DFT results

Crystal	Space group	experimental value	Method	Result
C14H18Cl2N2O2	P-1	-	hybrid DFT (HSE06)	computed bandgap energy 4.30 eV
Y8C3O	R-3m	-	r2SCAN+rVV10	λ_dip (reflectance) 510 nm; reflectance at the dip 26 %
MgMnAu2	P4/mmm	-	DFT (r2SCAN)	L* value 84; redness (a*) -3; b* value 1; CIE 1976 a,b chroma 3
Ti₂NbIn	Cmcm, No. 63	-	DFT (r2SCAN)	L* value 78; redness (a*) -2; b* value 3; CIE 1976 a,b chroma 3
Y₂FeNiAl₄	Amm2, No. 38	-	DFT (r2SCAN)	elastic modulus c11 156 GPa; elastic modulus c12 86.5 GPa; elastic modulus c13 43.4 GPa; elastic modulus c22 157 GPa; elastic modulus c23 58.7 GPa; elastic modulus c33 133 GPa
LaPSe₄	P2₁/m, No. 11	-	r2SCAN+rVV10	elastic modulus c11 51.0 GPa; elastic modulus c12 18.9 GPa; elastic modulus c13 18.1 GPa; elastic modulus c22 62.5 GPa; elastic modulus c23 9.6 GPa; elastic modulus c33 20.8 GPa
Y₄Pd₁₂Al	Im-3m, No. 229	-	DFT (r2SCAN)	plasma frequency ωp 3.28 eV; root mean square (RMS) electron velocity on the Fermi surface 8.00 ×10⁵ m/s; figure of merit ρ0λ 36.9 ×10⁻¹⁶ Ω m²
SrNb₃S₆	P6₃/mcm, No. 193	-	DFT (r2SCAN)	bulk resistivity times mean free path along the axis where the product is largest 238 ×10⁻¹⁶ Ω m²
YMg₂Au₂Ga₂	R-3m, No. 166	-	DFT (r2SCAN)	imaginary dielectric function ε2 (interband only) at 0.5 eV 70; imaginary dielectric function ε2 (interband only) at 0.75 eV 37; imaginary dielectric function ε2 (interband only) at 1 eV 24; imaginary dielectric function ε2 (interband only) at 1.25 eV 16; imaginary dielectric function ε2 (interband only) at 1.5 eV 9.0; imaginary dielectric function ε2 (interband only) at 2 eV 8.1
CuNbF₆	Fm-3m, No. 225	-	r2SCAN + spin-orbit coupling	spin-orbit-induced spin splitting in the valence band 0.00 meV; k-linear spin-splitting coefficient of the valence band 0.00 eV Å; split-off gap in the conduction band 0.13 eV; conduction-electron spin splitting 0.00 meV; coefficient α of the linear-in-k spin splitting in the conduction band 0.00 eV Å
ThNi₂H₂	P6/mmm, No. 191	-	DFT (r2SCAN)	Ni NQCC (absolute value) 13.2 MHz; Ni NQR frequency ν_NQR (highest line) 6.59 MHz; Vzz(H) 0.30 ×10²¹ V/m²; hydrogen electric field gradient (EFG) asymmetry parameter 0.00; H NQCC (absolute value) 0.021 MHz; H NQR frequency ν_NQR (highest line) 0.016 MHz
LaMg₂GaSi	I4mm, No. 107	-	DFT (r2SCAN)	N(EF) 0.40 per eV per atom
YPd₄Ag	F-43m, No. 216	-	DFT (r2SCAN)	Vzz(Y) 0.00 ×10²¹ V/m²; Vzz(Pd) -5.10 ×10²¹ V/m²; palladium electric field gradient (EFG) asymmetry parameter 0.00; Pd NQCC (absolute value) 81.3 MHz; Pd NQR frequency ν_NQR (highest line) 24.4 MHz; Vzz(Ag) 0.00 ×10²¹ V/m²
SnMoF₆	P-1, No. 2	-	r2SCAN+U shifted to the HSE06 gap	computed onset energy in excess of the band gap Eg 0.08 eV; lowest photon energy with direct absorption coefficient α_dir ≥ 10 μm⁻¹ 4.48 eV; coefficient of direct absorption for 589 nm light 0.00 per μm; photovoltaic efficiency limit of a 0.5 μm film from direct optical transitions 12.6 %
KAu₂O₄	I4₁/a, No. 88	-	DFT (r2SCAN)	O NQCC (absolute value) 6.89 MHz; O NQR frequency ν_NQR (highest line) 1.95 MHz
La₅Sb₃	P6₃/mcm, No. 193	formation enthalpy -853.7 kJ/mol (300 K, direct-reaction isoperibol calorimetry)	r2SCAN+rVV10	formation energy -1.19 eV atom⁻¹